Computed values

Ni$_{3}$In$_{2}$Sb (P6/mmm) was studied in PBEsol, where its average volume per atom equals 16.8 A^3/atom. TeO3 (R-3c) (+3% uniaxial strain along [0001]) was studied in PET-OMAD-S (machine-learned potential), where its average volume per atom equals 12.3 A^3/atom. As measured, unstrained TeO3 (R-3c) has a volume of 11.35 Å³/atom (diffraction). Within B3LYP, cubic GaN is found to have an average volume per atom of 11.7 A^3/atom. Measurements on GaN (P63mc) find a volume of 11.52 Å³/atom (diffraction). Within PET-OMat-S (machine-learned potential), Ti$_{2}$RhPtZn$_{2}$ (P-6m2) is found to have an average volume per atom of 14.9 A^3/atom. Within r2SCAN, Zr4Zn3In (P4/mmm) is found to have an average volume per atom of 19.3 A^3/atom. Zn2GeSiN4 (I-4) (-1% biaxial strain in the (001) plane) was studied in r2SCAN, where its average volume per atom equals 10.7 A^3/atom. GaAl$_{2}$P$_{3}$ (I-4m2) (+2% biaxial strain in the (001) plane) was studied in PBEsol+D3(BJ), where its average volume per atom equals 20.4 A^3/atom. Within PBEsol, SrPtAgGe$_{2}$ (I-4m2) is found to have an average volume per atom of 20.1 A^3/atom. Na2LaO6I (R-3) was studied in MACE-MPA-0 (machine-learned potential), where its average volume per atom equals 14.2 A^3/atom. InGaAsSb (P-4m2) was studied in PBEsol+D3, where its average volume per atom equals 27.9 A^3/atom. Within PET-OMat-S+D3(BJ) (machine-learned potential), antimonselite (Sb$_{2}$Se$_{3}$) (-3% biaxial strain in the (100) plane) is found to have an average volume per atom of 25.7 A^3/atom. As measured, unstrained Sb2Se3 (Pnma) has a volume of 27.09 Å³/atom (diffraction). MgCd$_{4}$Hg$_{3}$Te$_{8}$ (P3m1) was studied in PBEsol, where its average volume per atom equals 34.2 A^3/atom.